Simulation summary

compound; symmetry; system; experimental value; method; average volume per atom [Å³ per atom]
AgNiHfO4; Imma; -; -; PBE+U; 12.8
Pb3Si; P-4m2; -; -; DFT-PBEsol; 35.1
Ag2NiSn; P4/nmm; -; -; DFT-PBEsol; 16.1
ZnCuO2; Cm; under 12 GPa; -; PET-OMat-S (machine-learned potential); 11.1
SnTiBa2O6; Amm2; -; -; DFT-PBE; 14.4
dhcp Al; P63/mmc; (0001) biaxial strain, ε = +3%; unstrained Al (Fm-3m): volume = 16.60 Å³/atom (diffraction); EAM (force field); 16.9
Fe2Ca3Li10; P63/mmc; -; -; DFT-PBE; 21.9
Mo5HfCN5; P3m1; (0001) biaxial strain, ε = -0.75%; -; DFT-PBE; 10.3
Al2BiTiO6; R3; -; -; CHGNet 0.3.0 (machine-learned potential); 10.6
W3Ta2; Fmmm; -1% [100] uniaxial strain; -; EAM (force field); 16.6
Bi2PbCu; P4/mmm; -; -; DFT (LDA); 24.9
TaTiC; R3m; -; -; DFT-r2SCAN; 13.6